- Lu2NiZnSi2 (space group Pmm2, orthorhombic): HISS theoretical E_gap 0.00 eV
- Sn2GeSi (space group P3m1): PET-OMAD-S (machine-learned potential) bulk modulus B_0 51 GPa
- Na2SCl4IBr (space group I4): SOGGA (remark: doubtful) conduction-band effective mass 0.34 m_e
- Ti5NbC3 (space group P31m): r2SCAN+SOC volume per atom 13.3 Å³ per atom
- SnVS4 (space group R3m, rhombohedral): r2SCAN+D3(BJ) formation energy -0.60 eV/atom
- LiYS2 (space group I4_1/amd, tetragonal): r2SCAN volume per atom 20.6 Å³ per atom
- Zr2SSeTe2 (space group P3m1, trigonal): rVV10 bulk modulus B_0 34 GPa
- Ga2AlP2As (space group P-3m1, trigonal): PET-OMAD-S (machine-learned potential) formation energy -0.15 eV/atom
- ZnNbF6 (space group P312, trigonal): r2SCAN+rVV10 (remark: doubtful: a missing or small moment may come from starting with too little spin, or none) DOS near E_F (about ±0.2 eV) 1.482 states/eV per atom
- Cu2SnGeP4 (space group I-4, tetragonal): r2SCAN ρ_calc 4.641 g cm⁻³, average nearest-neighbour interatomic distance 2.301 Å, lattice parameter along the a axis 5.414 Å, length of lattice vector c 10.80 Å, Cu-site bond length averaged over the 4 nearest neighbours 2.259 Å
- HgP2 (space group C2/m, monoclinic): r2SCAN lowest Γ-point phonon frequency excluding acoustic modes (imaginary reported as negative) -212.0 cm-1
- PtAu3 (space group P4/mmm, tetragonal): PBEsol volume per atom 16.5 Å³ per atom
- MgHf2Zr (space group P4mm): r2SCAN bulk resistivity at room temperature 50.2 μΩ cm
- CsRb3Pd2Te4 (space group C2): r2SCAN (remark: doubtful) direction-averaged optical dielectric constant 6.569, n_∞ (orientational average) 2.563
- C15 NbCo2, +1% uniaxial strain parallel to [111]: r2SCAN (remark: without LO-TO splitting) highest phonon wavenumber at q = 0 (without LO–TO splitting) 356 cm-1
- CrCdGaF6 (space group P312): SevenNet-l3i5 (machine-learned potential) elastic modulus C44 9.79 GPa, Hill-averaged Poisson ratio 0.359, longitudinal sound speed in the polycrystalline material 3.293 km/s, isotropic aggregate V_S 1.543 km/s, Debye temperature from elastic wave velocities 204.3 K
- Mg2HfO4 (space group Fd-3m, cubic), at a pressure of 8 GPa: HLE17 theoretical lowest direct band-gap energy E_dir 6.138 eV
- Al2GaBAs4 (space group Pmm2, orthorhombic): GFN1-xTB (tight binding) bulk modulus B_0 76 GPa
- HfAuZn (space group P-6m2): PET-OMat-S (machine-learned potential) bulk modulus B_0 124 GPa
- La4Sc (space group R-3m): PBEsol elastic modulus C33 63.72 GPa, elastic modulus C44 15.38 GPa, Hill-averaged Poisson ratio 0.248, longitudinal sound speed in the polycrystalline material 2.922 km/s, isotropic aggregate V_S 1.692 km/s, Debye temperature from elastic wave velocities 176.9 K
- Cs3RbLi2P2 (space group Pm), -3% uniaxial strain along [100]: r2SCAN static dielectric constant ε_0 14.1
- CsAgS (space group P4/nmm, tetragonal): r2SCAN0 theoretical lowest direct band-gap energy E_dir 2.937 eV
- HfTiNiW3 (space group R3m, rhombohedral): SCAN DOS near E_F (about ±0.4 eV) 1.022 states/eV per atom
- rock salt zinc monoselenide: optB88-vdW volume per atom 19.7 Å³ per atom; vs experiment: ZnSe (F-43m): volume 22.55 Å³/atom (diffraction)
- InRhPdZn (space group F-43m, cubic): optB88-vdW formation energy -0.43 eV/atom
- rock salt sodium bromide (space group Fm-3m, cubic), at a pressure of 1.5 GPa: HSE06@PBE theoretical E_gap 5.52 eV; vs experiment: NaBr (Fm-3m) at ambient pressure: optical gap 6.7 eV (lowest absorption peak)
- ordered Si0.2Ge0.8 (space group R3m, rhombohedral): MS2 formation energy 0.02 eV/atom
- Y2PtTe (space group R-3m, rhombohedral): PBEsol Debye temperature from elastic wave velocities 221.5 K
- ordered Ga0.25Al0.75N (space group Amm2, orthorhombic), (001) biaxial strain, ε = -0.5%: PBEsol (remark: without LO-TO splitting) highest phonon wavenumber at q = 0 (without LO–TO splitting) 721 cm-1
- Y2SbO2 (space group I4/mmm, tetragonal): HSE06 formation energy -2.88 eV/atom
- Pd2Au (space group Immm): HSE06 DOS near E_F (about ±0.2 eV) 0.906 states/eV per atom, average v_F 3.714 10⁵ m/s
- Si2S3O (space group C2), +1% biaxial strain in the (010) plane: PBEsol (remark: without LO-TO splitting) highest phonon wavenumber at q = 0 (without LO–TO splitting) 924 cm-1